Calculated properties

Ga4N2PAs (Cm) was studied in GGA-PBEsol, where its volume equals 16.0 Å³/atom.
Within r²SCAN, orthorhombic IrCu (Pmmn) is found to have a volume of 13.2 Å³/atom.
tetragonal Zr4FeAg (P4/mcc) was studied in GGA-PBEsol, where its volume equals 19.3 Å³/atom.
monoclinic AuInTe2 (P21) was studied in GGA-PBEsol, where its volume equals 28.5 Å³/atom.
tetragonal Ir2Ni (I4/mmm) was studied in vdW-DF-cx, where its volume equals 13.0 Å³/atom.
Within PET-OMAD-S (machine-learned potential), Sr2PdCuAs4 (Amm2) is found to have a volume of 21.1 Å³/atom.
Within PET-OMat-S (machine-learned potential), hexagonal TaMo2C (P63/mmc) is found to have a volume of 14.2 Å³/atom.
moncheite (platinum ditelluride) was studied in GGA-PBEsol, where its volume equals 24.3 Å³/atom. In experiments on PtTe2 (P-3m1), the volume is 24.43 Å³/atom (diffraction).
orthorhombic Ti3TaNb2Ge4 (Amm2) was studied in GGA-PBEsol, where its volume equals 15.9 Å³/atom.
Within GGA-PBEsol, tetragonal Ta4Si3 (I4/mmm) is found to have a volume of 15.7 Å³/atom.
Within MS1, orthorhombic CdZn2S3 (Cmc21) is found to have a volume of 21.6 Å³/atom.
tetragonal Ti3MoRu2 (P4/mmm) was studied in GGA-PBEsol, where its volume equals 14.5 Å³/atom.
Within GGA-PBEsol, cubic MgRhNiIn (F-43m) is found to have a volume of 14.9 Å³/atom.
Within MACE-MPA-0+D3(BJ) (machine-learned potential), Ca2CdI6 (P-31m) is found to have a volume of 38.6 Å³/atom.
Within r²SCAN, orthorhombic RuSn3Pb5 (Amm2) is found to have a volume of 27.6 Å³/atom.
Within GGA-PBEsol, monoclinic AgZnHgGaS2Se2 (Cm) is found to have a volume of 23.2 Å³/atom.
Within GGA-PBEsol, Hg2Zn3Se2STe2 (Cm) is found to have a volume of 26.2 Å³/atom.
Within PET-MAD-S 1.6 (machine-learned potential), ScZrGe4 (Amm2) is found to have a volume of 18.4 Å³/atom.
monoclinic PtInF6 (C2/m) was studied in optB88-vdW, where its volume equals 14.3 Å³/atom.
Within r²SCAN, Pt4PdAu (P4/mmm) is found to have a volume of 15.6 Å³/atom.
TiFe2Ga (Fm-3m) was studied in DFT-LDA, where its volume equals 11.5 Å³/atom. Experimentally, it has a volume of 12.54 Å³/atom (diffraction).
Ba5Mg (P4/mmm) was studied in GGA-PBEsol, where its volume equals 52.2 Å³/atom.
Within rVV10, monoclinic ZrSnS4 (P21/m) is found to have a volume of 23.5 Å³/atom.
tetragonal Y2Zn2Al (P4/mbm) was studied in GGA-PBEsol, where its volume equals 20.9 Å³/atom.
tetragonal Cs2CdF4 (I4/mmm) was studied in GGA-PBEsol, where its volume equals 20.8 Å³/atom.
Si2CGe (C2) was studied in MACE-MPA-0 (machine-learned potential), where its volume equals 15.0 Å³/atom.
cubic Al4P3N (Pm-3m) was studied in vdW-DF3-opt2, where its volume equals 14.5 Å³/atom.
Within r²SCAN, rhombohedral Pt2NiSi4 (R-3m) is found to have a volume of 14.9 Å³/atom.
Within GGA-PBEsol, orthorhombic Zr3PtN (Cmcm) is found to have a volume of 16.7 Å³/atom.
Within GGA-PBEsol, monoclinic ordered YAgSe0.5S0.5Te (Cm) is found to have a volume of 25.4 Å³/atom.
Within HSE12s, tetragonal KHBr2 (I4/mcm) is found to have a volume of 28.5 Å³/atom.
Within vdW-DF3-opt2, CdGa2SiAs4 (I-42m) is found to have a volume of 23.8 Å³/atom.